Simulation summary

DFT-PBEsol run on Pt2Al3 in P-3m1, at 5 GPa finished: a-axis length = 4.162 Å, unit-cell edge length c = 5.141 Å, D_calc = 10.14 g/cm3, avg. NN distance r_NN = 2.489 Å, shortest bond length from Al to its first coordination sphere = 2.474 Å, longest center-to-vertex distance in the Al coordination polyhedron = 3.016 Å [measured: Pt2Al3 (hexagonal, P-3m1) at ambient pressure: a = 4.209 Å; Pt2Al3 (phase not stated) at ambient pressure: density 9.862 g/cm³ (phase stable below 1794 K, X-ray)]
DFT-PBEsol run on antifluorite K2Se in Fm-3m, at 1 GPa finished: a-axis length = 7.474 Å, D_calc = 2.501 g/cm3, avg. NN distance r_NN = 3.236 Å, shortest bond length from K to its first coordination sphere = 3.236 Å, longest center-to-vertex distance in the K coordination polyhedron = 3.236 Å, volumetric strain = -4.968 % [measured: K2Se (C1 type, Fm-3m) at ambient pressure: density 2.251 g/cm³; K2Se (antifluorite, Fm-3m) at ambient pressure: a = 7.692 Å]
DFT-PBEsol run on ordered ZnSe₀.₅Te₀.₅ in P-4m2, tetragonal, -3.6% biaxial strain in the (001) plane finished: a-axis length = 3.996 Å, unit-cell edge length c = 6.078 Å, D_calc = 5.771 g/cm3, avg. NN distance r_NN = 2.478 Å, shortest bond length from Se to its first coordination sphere = 2.444 Å, longest center-to-vertex distance in the Se coordination polyhedron = 2.444 Å
DFT-PBEsol run on A15 V₃Sb finished: a-axis length = 4.874 Å, D_calc = 7.878 g/cm3, avg. NN distance r_NN = 2.509 Å [measured: a = 4.932 Å (A15)]
DFT-r2SCAN run on HgF2 in Fm-3m finished: a-axis length = 5.563 Å, D_calc = 9.206 g/cm3, avg. NN distance r_NN = 2.409 Å, shortest bond length from Hg to its first coordination sphere = 2.409 Å, longest center-to-vertex distance in the Hg coordination polyhedron = 2.409 Å [measured: a = 5.54 Å (fluorite type)]
DFT-PBEsol run on AlCu in P6₃/mmc, hexagonal finished: a-axis length = 2.747 Å, unit-cell edge length c = 8.088 Å, D_calc = 5.690 g/cm3, avg. NN distance r_NN = 2.570 Å [measured: AlCu (body-centered orthorhombic): density 5.13 g/cm³]
DFT-PBEsol run on δ-HAlO₂ in Pmn2₁, orthorhombic finished: a-axis length = 2.841 Å, lattice parameter b = 4.186 Å, unit-cell edge length c = 4.703 Å, D_calc = 3.563 g/cm3, avg. NN distance r_NN = 1.361 Å [measured: a = 2.83 Å (single crystal, 295 K, single-crystal X-ray diffraction, on the paper's own axes), density 3.533 g/cm³ (δ)]
DFT-PBEsol run on cubic Na₂S, at 1.5 GPa finished: a-axis length = 6.411 Å, D_calc = 1.968 g/cm3, avg. NN distance r_NN = 2.776 Å, shortest bond length from S to its first coordination sphere = 2.776 Å, longest center-to-vertex distance in the S coordination polyhedron = 2.776 Å, volumetric strain = -4.481 % [measured: Na2S (antifluorite, Fm-3m) at ambient pressure: a = 6.539 Å; Na2S (cubic, Fm-3m) at ambient pressure: density 1.856 g/cm³ (287 K)]
DFT-PBEsol run on wurtzite InN in P63mc finished: a-axis length = 3.539 Å, unit-cell edge length c = 5.716 Å, D_calc = 6.901 g/cm3, avg. NN distance r_NN = 2.157 Å [measured: a = 3.533, c = 5.693 Å (300 K), density 6.81 g/cm³ (298 K)]
DFT-PBEsol run on Sc₂InN₃ in I4/mmm, tetragonal finished: a-axis length = 3.196 Å, unit-cell edge length c = 13.66 Å, D_calc = 5.872 g/cm3, avg. NN distance r_NN = 2.213 Å, shortest bond length from Sc to its first coordination sphere = 2.190 Å, longest center-to-vertex distance in the Sc coordination polyhedron = 2.297 Å
DFT-PBEsol run on zincblende BeSe in F-43m, cubic, at 6 GPa finished: a-axis length = 5.028 Å, D_calc = 4.596 g/cm3, avg. NN distance r_NN = 2.177 Å, shortest bond length from Be to its first coordination sphere = 2.177 Å, longest center-to-vertex distance in the Be coordination polyhedron = 2.177 Å, volumetric strain = -6.400 % [measured: BeSe (sphalerite, F-43m) at ambient pressure: a = 5.139 Å (298 K), density 4.315 g/cm³]
DFT-r2SCAN run on TiMoN₂ in Imm2, orthorhombic finished: a-axis length = 2.801 Å, lattice parameter b = 2.811 Å, unit-cell edge length c = 9.969 Å, D_calc = 7.268 g/cm3, avg. NN distance r_NN = 2.153 Å, shortest bond length from Ti to its first coordination sphere = 2.141 Å
DFT-PBEsol run on beta-Sn in I4₁/amd, tetragonal, +2% biaxial strain in the (001) plane finished: a-axis length = 5.945 Å, unit-cell edge length c = 3.123 Å, D_calc = 7.145 g/cm3, avg. NN distance r_NN = 3.073 Å, shortest bond length from Sn to its first coordination sphere = 3.073 Å, longest center-to-vertex distance in the Sn coordination polyhedron = 3.123 Å [measured: unstrained Sn (I41/amd): density 7304 kg/m³ (293 K); unstrained Sn (β, I41/amd): a = 5.83, c = 3.18 Å]
DFT-PBEsol run on Al in Fm-3m, cubic finished: a-axis length = 4.018 Å, D_calc = 2.764 g/cm3, avg. NN distance r_NN = 2.841 Å, mean Al–neighbor distance (12 nearest neighbors) = 2.841 Å [measured: a = 4.05 Å, density 2.7 g/cm³ (cast)]
DFT-PBEsol run on cubic CoSe2 in Pa-3 finished: a-axis length = 5.732 Å, D_calc = 7.649 g/cm3, avg. NN distance r_NN = 2.370 Å [measured: a = 5.86 Å (cP12), density 7.1618 g/cm³ (300 K)]
DFT-PBEsol run on Hf in Fm-3m, cubic finished: a-axis length = 4.410 Å, D_calc = 13.82 g/cm3, avg. NN distance r_NN = 3.118 Å, mean Hf–neighbor distance (12 nearest neighbors) = 3.118 Å [measured: Hf (hex, P63/mmc): density 13.1 g/cm³]
DFT-r2SCAN run on SiO2 in Cc finished: a-axis length = 5.077 Å, lattice parameter b = 8.609 Å, unit-cell edge length c = 8.271 Å, D_calc = 2.209 g/cm3, avg. NN distance r_NN = 1.608 Å, angle between the a and c axes of the conventional cell = 92.04 ° [measured: a = 18.54, b = 4.99, c = 23.83 Å (X-ray diffraction, on the paper's own axes), density 2.27 g/cm³ (low tridymite (monoclinic), 293 K)]
DFT-PBEsol run on rutile GeO₂ finished: a-axis length = 4.430 Å, unit-cell edge length c = 2.886 Å, D_calc = 6.135 g/cm3, avg. NN distance r_NN = 1.885 Å, shortest bond length from Ge to its first coordination sphere = 1.885 Å, longest center-to-vertex distance in the Ge coordination polyhedron = 1.919 Å [measured: a = 4.404, c = 2.858 Å (tetragonal), density 6.28 g/cm³ (tetragonal, single crystal)]
DFT-PBEsol run on tetragonal BaO2 in I4/mmm, -1.2% biaxial strain in the (001) plane finished: a-axis length = 3.728 Å, unit-cell edge length c = 6.796 Å, D_calc = 5.954 g/cm3, avg. NN distance r_NN = 1.872 Å, longest center-to-vertex distance in the Ba coordination polyhedron = 2.738 Å, out-of-plane strain ε_⊥ for the (001) orientation = 0.652 % [measured: unstrained BaO2 (I4/mmm): a = 3.78 Å (diffraction); unstrained BaO2 (tetragonal, I4/mmm): density 5.43 g/cm³]
DFT-PBEsol run on wurtzite BP, +2.4% biaxial strain in the (11-20) plane finished: a-axis length = 3.233 Å, unit-cell edge length c = 5.401 Å, D_calc = 2.879 g/cm3, avg. NN distance r_NN = 1.968 Å, shortest bond length from B to its first coordination sphere = 1.968 Å, longest center-to-vertex distance in the B coordination polyhedron = 2.017 Å [measured: unstrained BP (sphalerite, F-43m): density 2.97 g/cm³ (theoretical (X-ray) density)]
PBE+D3(BJ) run on orthorhombic SiS₂ finished: a-axis length = 5.385 Å, lattice parameter b = 9.523 Å, unit-cell edge length c = 5.522 Å, D_calc = 2.163 g/cm3, avg. NN distance r_NN = 2.141 Å, shortest bond length from S to its first coordination sphere = 2.141 Å [measured: a = 5.564 Å (structure determination, on the paper's own axes), density 2.02 g/cm³ (orthorhombic)]
DFT-PBEsol run on ordered Ge₀.₅Si₀.₅C in P-4m2, tetragonal, -0.5% uniaxial strain along [001] finished: a-axis length = 3.159 Å, unit-cell edge length c = 4.430 Å, D_calc = 4.684 g/cm3, avg. NN distance r_NN = 1.913 Å, shortest bond length from C to its first coordination sphere = 1.895 Å, longest center-to-vertex distance in the C coordination polyhedron = 1.965 Å
DFT-PBEsol run on hexagonal La₂O₃ in P-3m1, trigonal, +2.4% biaxial strain in the (0001) plane finished: a-axis length = 3.998 Å, unit-cell edge length c = 5.846 Å, D_calc = 6.684 g/cm3, avg. NN distance r_NN = 2.446 Å, shortest bond length from O to its first coordination sphere = 2.379 Å, longest center-to-vertex distance in the O coordination polyhedron = 2.713 Å [measured: unstrained La2O3 (P-3m1): a = 3.93, c = 6.139 Å (powder X-ray diffraction); unstrained La2O3 (hexagonal, P-3m1): density 6.51 g/cm³ (X-ray)]
DFT-PBEsol run on CdS in Cmc2₁, orthorhombic finished: a-axis length = 4.131 Å, lattice parameter b = 7.152 Å, unit-cell edge length c = 6.721 Å, D_calc = 4.833 g/cm3, avg. NN distance r_NN = 2.525 Å, mean S–neighbor distance (4 nearest neighbors) = 2.526 Å [measured: CdS (hexagonal, P63mc): density 4.82 g/cm³ (298 K)]